First-principles data

At the PET-OMAD-S (machine-learned potential) level, TaNb2C3 (P-3m1, #164) shows a lowest optical phonon frequency at Γ (imaginary shown as negative) of 98.15 cm^-1.
According to LDA, BiSbS2I2 (Pmn2_1, #31) (uniaxial strain ε = +1% along [100]) has a calculated Eg (direct) of 1.516 eV.
According to HSE06, monoclinic Cr3Se4 (C2/m) has a calculated band-gap energy of 0.00 eV.
According to PBEsol, a free-standing 2D crystal of ordered W0.5Mo0.5S2 (uniaxially strained in-plane by +2%, normal to a shortest lattice vector, remaining dimensions unchanged) has a calculated Eg (direct) of 1.710 eV.
In experiments on unstrained TaN (NaCl type, Fm-3m), the band gap is 0 eV (a metal, no gap). At the PBEsol level, tantalum nitride (Fm-3m, #225) (constrained to the ZrN lattice) shows a calculated band-gap energy of 0.00 eV.
According to optB88-vdW, cubic SrTaO3 has a ν (Hill average) of 0.296, a longitudinal wave speed cL in a polycrystal of 6.253 km/s, a speed of sound (shear waves, polycrystal) of 3.367 km/s and a Debye temperature ΘD from the average sound velocity of 472.5 K.
In experiments on LiCl (Fm-3m) at ambient pressure, the volume is 17.00 Å³/atom (diffraction). At the CHGNet 0.3.0 (machine-learned potential) level, rock-salt lithium chloride (under 4.5 GPa) shows a mean atomic volume of 15.5 Å³/atom.
At the PBE+D3(BJ) level, Mg2AsI (R3m, #160) shows a mean atomic volume of 30.7 Å³/atom.
At the PBE level, WCrGe2Si2 (Amm2, #38) ((001)-plane biaxial strain: +1%) shows an a-axis lattice constant of 4.616 Å, a unit cell dimension b of 4.619 Å, a length of lattice vector c of 7.926 Å, a calculated density of 8.592 g/cc, an average nearest-neighbor distance of 2.590 Å and a shortest W–neighbor distance in the first coordination shell of 2.623 Å.
Experiment gives unstrained PbS (Fm-3m) a volume of 26.06 Å³/atom (250 K, diffraction). According to PET-MAD-S 1.6 (machine-learned potential), rock-salt lead sulfide (uniaxial strain ε = +2.4% along [111]) has a mean atomic volume of 26.9 Å³/atom.
According to MACE-MPA-0 (machine-learned potential), Co2MoVP4 (P-6m2, #187) has a lowest optical phonon frequency at Γ (imaginary shown as negative) of 126.3 cm^-1.
According to r2SCAN, CrNbS4 (P-6m2) (at 4 GPa) (remark: doubtful) has an electronic density of states near the Fermi level (within about 0.2 eV) of 0.451 states/eV per atom.